Calculated properties

According to HSEsol, trilithium vanadate (Pmn2₁, orthorhombic) has a calculated Eg^dir of 5.742 eV. In the lab, it shows an optical gap of 3.87 eV (single crystal, UV-visible transmission edge).
According to GW (G0W0@PBE), diamond (carbon) ([110] axis strained uniaxially by -1%) has a calculated Eg^dir of 7.160 eV. Experiment gives unstrained C (diamond, Fd-3m) a smallest direct gap of 7.5 eV (approximate).